formula & symmetry & functional & remark & enthalpy of formation [eV per atom] & measured \\
\hline
Ti5Al2C3 & R-3m & vdW-DF-C09 & - & -0.87 & - \\
YNaSn2S4 & P2/m & SevenNet-l3i5 (machine-learned potential) & - & -1.04 & - \\
Ag2MnSnS4 & I-4 & PBEsol & - & -0.33 & - \\
thortveitite-type Zn2V2O7 & - & LAK & doubtful: it includes the strain energy of another functional's geometry & -2.36 & - \\
Ga4Al3N3As4 & Imm2 & LDA & doubtful: it includes the strain energy of another functional's geometry & -0.48 & - \\
Hf2CoPd3Ge3 & Amm2 & SevenNet-l3i5 (machine-learned potential) & doubtful: it relaxed to a cell whose proportions differ from the given one's by over 8% & -0.59 & - \\
Hf2InC MAX phase & P63/mmc & LAK & doubtful: it includes the strain energy of another functional's geometry & -0.78 & - \\
Ba3Si4 & Immm & r²SCAN & - & -0.49 & Ba3Si4 (P42/mnm): formation enthalpy = -355 kJ/mol (give or take 0.032, by Knudsen effusion) \\
ZrTa2W8 & C2/m & HSE06 & - & 0.00 & - \\
La3S4 & R-3m & optPBE-vdW & - & -2.24 & La3S4 (I-43d): formation enthalpy = -401 kcal/mol (298 K) \\
MoCu3RuNi3 & Aem2 & HSE06 & doubtful: it includes the strain energy of another functional's geometry & 0.27 & - \\
Ti2WCo3AlGe2 & Pm & PBEsol & - & -0.38 & - \\
Mg5Hf3 & I4/mmm & SOGGA11 & - & 0.19 & - \\
Ti2CoRuGe2 & Pmc21 & mBEEF & - & -0.66 & - \\
Co3Ge & Fm-3m & PBEsol & - & -0.10 & - \\
Sc3Ru2Pt & P4/mmm & MACE-MPA-0 (machine-learned potential) & - & -0.84 & - \\
Nb5MoCu4 & P4/mmm & PBEsol & - & 0.10 & - \\
NaKIn2O2 & Cm & optB88-vdW & - & -1.31 & - \\
CrTi5ZrN7 & R3m & AM05 & doubtful: it includes the strain energy of another functional's geometry & -1.62 & - \\
Ca2UAs2O10 & C2/m & PBEsol & - & -2.29 & - \\
Au4MnTe4 & I-42m & LDA & doubtful: it includes the strain energy of another functional's geometry & 0.26 & - \\
Ta4Mo & I4/m & PET-OMat-S (machine-learned potential) & - & -0.09 & - \\
Ge3SiC & Ima2 & PBEsol & - & 0.54 & - \\
Au2HgSiSe3Te & Cm & PET-MAD-S 1.6 (machine-learned potential) & doubtful: it relaxed to a cell whose proportions differ from the given one's by over 8% & -0.16 & - \\
Sr3MgZr4O12 & P-42m & PBEsol & - & -3.27 & - \\
Ag4Ba2SrCaBi4 & C2/m & PBEsol & - & -0.64 & - \\
Hf2SiPTe2 & P-4m2 & rVV10 & - & -0.70 & - \\
B2Al4P3Sb3 & P-4m2 & HSE06 & doubtful: it includes the strain energy of another functional's geometry & -0.07 & - \\
FeCo2Zn3 & Cmmm & PET-OMat-S (machine-learned potential) & - & 0.02 & - \\
FeNb2O6 & P42/mnm & HSE06 & - & -2.52 & - \\
Pd6Au5Ag & P2/m & rev-vdW-DF2 & doubtful: it includes the strain energy of another functional's geometry & -0.06 & - \\
Co4PtRh3 & R3m & MACE-MPA-0 (machine-learned potential) & - & 0.06 & - \\